Simulation summary

[HSE06] arsenopyrite-type FeAsTe, under uniaxial strain of -3% in the [010] direction: a-axis length = 6.179 angstrom, b-axis length = 5.926 angstrom, c-axis lattice parameter = 6.210 angstrom, density = 8.301 g/cc, nearest-neighbor distance averaged over all atoms = 2.370 angstrom, shortest bond length from Te to its first coordination sphere = 2.508 angstrom; vs measured: unstrained FeAsTe (arsenopyrite type, P21/c): density 7.98 g/cm³ (298 K, X-ray density)
[r²SCAN] rhombohedral MgLa2SiO6 (#148): a-axis length = 5.399 angstrom, c-axis lattice parameter = 13.14 angstrom, density = 6.399 g/cc, nearest-neighbor distance averaged over all atoms = 1.961 angstrom, average distance between La and its 12 nearest neighbours = 2.700 angstrom
[PBEsol] orthorhombic niobium pentoxide (Nb2O5) (#43) (remark: doubtful): a-axis length = 11.37 angstrom, c-axis lattice parameter = 5.456 angstrom
[r²SCAN] ilmenite-type lithium niobate (#148): a-axis length = 5.209 angstrom, c-axis lattice parameter = 14.22 angstrom, density = 4.409 g/cc, nearest-neighbor distance averaged over all atoms = 1.936 angstrom; vs measured: a = 5.212, c = 14.356 Å (diffraction); LiNbO3 (R3c): density 4.63 g/cm³ (single crystal)
[r²SCAN] rhombohedral In5N4P (#160), external pressure of 5 GPa: a-axis length = 3.585 angstrom, c-axis lattice parameter = 44.92 angstrom, density = 6.585 g/cc, nearest-neighbor distance averaged over all atoms = 2.172 angstrom, shortest bond length from P to its first coordination sphere = 2.424 angstrom, longest P bond length in the first coordination shell = 2.519 angstrom
[r2SCAN+D3(BJ)] triclinic H3F2 (#1) (remark: doubtful): a-axis length = 3.955 angstrom, b-axis length = 3.957 angstrom, c-axis lattice parameter = 7.184 angstrom, longest H bond length in the first coordination shell = 0.981 angstrom
[r²SCAN] trigonal In2AlN3 (#164), under biaxial strain of -2.4% in the (0001) plane: a-axis length = 3.075 angstrom, c-axis lattice parameter = 7.889 angstrom, density = 7.678 g/cc, nearest-neighbor distance averaged over all atoms = 2.175 angstrom, shortest bond length from In to its first coordination sphere = 2.259 angstrom, longest In bond length in the first coordination shell = 2.288 angstrom
[HSE06] monoclinic Na2CaHfTe4 (#10), under biaxial strain of -1.6% in the (001) plane: a-axis length = 7.491 angstrom, b-axis length = 4.234 angstrom, c-axis lattice parameter = 7.927 angstrom, density = 5.356 g/cc, nearest-neighbor distance averaged over all atoms = 3.009 angstrom, shortest bond length from Te to its first coordination sphere = 2.887 angstrom
[r²SCAN] trigonal BaPbWO6 (#149), external pressure of 6 GPa: a-axis length = 5.496 angstrom, c-axis lattice parameter = 5.256 angstrom, density = 7.542 g/cc, nearest-neighbor distance averaged over all atoms = 2.024 angstrom, shortest bond length from O to its first coordination sphere = 1.919 angstrom, longest O bond length in the first coordination shell = 2.144 angstrom
[HSE06] tetragonal Li2CaOSe (#123): a-axis length = 4.090 angstrom, c-axis lattice parameter = 4.610 angstrom, density = 3.208 g/cc, nearest-neighbor distance averaged over all atoms = 2.266 angstrom
[r2SCAN+D3(BJ)] Hf4TiS6Se4 (P3m1), -0.5% uniaxial strain along [1-100]: a-axis length = 3.628 angstrom, c-axis lattice parameter = 29.90 angstrom, density = 6.169 g/cc, nearest-neighbor distance averaged over all atoms = 2.547 angstrom, shortest bond length from Se to its first coordination sphere = 2.592 angstrom, longest Se bond length in the first coordination shell = 2.657 angstrom
[r²SCAN] orthorhombic ordered Hg0.4Zn0.6S0.4Te0.6 (#44): a-axis length = 4.227 angstrom, b-axis length = 4.265 angstrom, c-axis lattice parameter = 30.22 angstrom, density = 6.366 g/cc, nearest-neighbor distance averaged over all atoms = 2.556 angstrom, shortest bond length from Te to its first coordination sphere = 2.619 angstrom
[r²SCAN] SrCO3 (R3m), +1% uniaxial strain along [1-100]: a-axis length = 5.168 angstrom, c-axis lattice parameter = 8.379 angstrom, density = 3.818 g/cc, nearest-neighbor distance averaged over all atoms = 1.539 angstrom, shortest bond length from Sr to its first coordination sphere = 2.552 angstrom, longest Sr bond length in the first coordination shell = 2.738 angstrom; vs measured: unstrained SrCO3 (strontianite, Pnma): density 3.7 g/cm³
[r²SCAN] hexagonal ScVB4 (#191): a-axis length = 3.030 angstrom, c-axis lattice parameter = 6.615 angstrom, density = 4.392 g/cc, nearest-neighbor distance averaged over all atoms = 1.970 angstrom
[r2SCAN+rVV10] trigonal Sn3TeS2Se3 (#156): a-axis length = 3.807 angstrom, c-axis lattice parameter = 18.77 angstrom, density = 5.531 g/cc, nearest-neighbor distance averaged over all atoms = 2.699 angstrom
[r²SCAN] tetragonal GeSi5 (#119), external pressure of 1 GPa: a-axis length = 3.860 angstrom, c-axis lattice parameter = 16.34 angstrom, density = 2.906 g/cc, nearest-neighbor distance averaged over all atoms = 2.356 angstrom, shortest bond length from Si to its first coordination sphere = 2.350 angstrom, longest Si bond length in the first coordination shell = 2.382 angstrom
[r²SCAN] tetragonal KTlH2Cl4 (#97): a-axis length = 6.994 angstrom, c-axis lattice parameter = 7.897 angstrom, density = 3.329 g/cc, nearest-neighbor distance averaged over all atoms = 1.991 angstrom
[r²SCAN] orthorhombic BaScCuTe3 (#63): a-axis length = 4.344 angstrom, b-axis length = 14.80 angstrom, c-axis lattice parameter = 11.06 angstrom, density = 5.871 g/cc, nearest-neighbor distance averaged over all atoms = 2.817 angstrom
[HSE06] trigonal BaMgAg2V2O8 (#147): a-axis length = 5.519 angstrom, c-axis lattice parameter = 7.264 angstrom, density = 5.262 g/cc, nearest-neighbor distance averaged over all atoms = 1.902 angstrom, shortest bond length from V to its first coordination sphere = 1.661 angstrom, longest V bond length in the first coordination shell = 1.717 angstrom
[HSE06] monoclinic LiC2O2 (#12), under biaxial strain of +2% in the (010) plane: a-axis length = 7.467 angstrom, b-axis length = 9.405 angstrom, c-axis lattice parameter = 3.415 angstrom, density = 1.801 g/cc, nearest-neighbor distance averaged over all atoms = 1.392 angstrom, shortest bond length from O to its first coordination sphere = 1.245 angstrom; vs measured: LiC2O2 (C2/m): a = 7.107, b = 9.563, c = 3.297 Å (295 K, X-ray powder diffraction, on the paper's own axes)
[r²SCAN] B2PSb (R3m), at 4 GPa: a-axis length = 3.434 angstrom, c-axis lattice parameter = 16.92 angstrom, density = 5.026 g/cc, nearest-neighbor distance averaged over all atoms = 2.014 angstrom, shortest bond length from B to its first coordination sphere = 1.912 angstrom, longest B bond length in the first coordination shell = 2.270 angstrom
[r²SCAN] tetragonal Li2CdI4 (#111), under biaxial strain of +2.4% in the (001) plane: a-axis length = 6.604 angstrom, c-axis lattice parameter = 6.062 angstrom, density = 3.982 g/cc, nearest-neighbor distance averaged over all atoms = 2.793 angstrom, shortest bond length from I to its first coordination sphere = 2.788 angstrom, longest I bond length in the first coordination shell = 2.821 angstrom
[r²SCAN] monoclinic Fe5Rh (#12): a-axis length = 9.222 angstrom, b-axis length = 2.902 angstrom, c-axis lattice parameter = 5.809 angstrom, density = 8.609 g/cc, nearest-neighbor distance averaged over all atoms = 2.497 angstrom, lattice angle β of the conventional cell = 108.5 °
[r²SCAN] tetragonal CaZnGa2Al (#119), under biaxial strain of +3% in the (001) plane: a-axis length = 4.284 angstrom, c-axis lattice parameter = 10.89 angstrom, density = 4.517 g/cc, nearest-neighbor distance averaged over all atoms = 2.685 angstrom, shortest bond length from Zn to its first coordination sphere = 2.609 angstrom, longest Zn bond length in the first coordination shell = 2.609 angstrom
[HSE06] monoclinic ordered AgGaS0.5Se1.5 (#5), under biaxial strain of +0.8% in the (001) plane: a-axis length = 12.44 angstrom, b-axis length = 6.052 angstrom, c-axis lattice parameter = 5.877 angstrom, density = 5.309 g/cc, nearest-neighbor distance averaged over all atoms = 2.418 angstrom, shortest bond length from Ga to its first coordination sphere = 2.314 angstrom
[HSE06] CuAgZnSiSTe3 (P1): a-axis length = 5.866 angstrom, b-axis length = 5.909 angstrom, c-axis lattice parameter = 7.237 angstrom, density = 5.420 g/cc, nearest-neighbor distance averaged over all atoms = 2.405 angstrom, shortest bond length from Ag to its first coordination sphere = 2.526 angstrom
[HSE06] tetragonal Cu2ZnBr4 (#111), external pressure of 1.5 GPa: a-axis length = 5.640 angstrom, c-axis lattice parameter = 5.486 angstrom, density = 4.873 g/cc, nearest-neighbor distance averaged over all atoms = 2.432 angstrom, shortest bond length from Br to its first coordination sphere = 2.424 angstrom, longest Br bond length in the first coordination shell = 2.453 angstrom
[r²SCAN] tetragonal TiVAl2 (#139): a-axis length = 3.875 angstrom, c-axis lattice parameter = 8.004 angstrom, density = 4.222 g/cc, nearest-neighbor distance averaged over all atoms = 2.740 angstrom
[HSE06] BeHg3TeS3 (R3m): a-axis length = 8.143 angstrom, c-axis lattice parameter = 10.32 angstrom, density = 7.018 g/cc, nearest-neighbor distance averaged over all atoms = 2.309 angstrom
[r²SCAN] InVO4 (Cmcm), +1.6% uniaxial strain along [100]: a-axis length = 5.837 angstrom, b-axis length = 8.453 angstrom, c-axis lattice parameter = 6.606 angstrom, density = 4.682 g/cc, nearest-neighbor distance averaged over all atoms = 1.778 angstrom, shortest bond length from V to its first coordination sphere = 1.658 angstrom; vs measured: InVO4 (Cmcm): a = 5.733, b = 8.501, c = 6.559 Å (powder XRD, on the paper's own axes); unstrained InVO4 (phase not stated): density 4.61 g/cm³ (crystalline phase)
[HSE06] tetragonal cadmium silicon phosphide (CdSiP2) (#122): a-axis length = 5.694 angstrom, c-axis lattice parameter = 10.49 angstrom, density = 3.956 g/cc, nearest-neighbor distance averaged over all atoms = 2.333 angstrom, shortest bond length from Si to its first coordination sphere = 2.255 angstrom, longest Si bond length in the first coordination shell = 2.255 angstrom; vs measured: a = 5.678 Å, density 4 g/cm³ (chalcopyrite)
[HSE06] CsRb2SbF6 (R3): a-axis length = 6.957 angstrom, c-axis lattice parameter = 16.11 angstrom, density = 3.980 g/cc, nearest-neighbor distance averaged over all atoms = 2.362 angstrom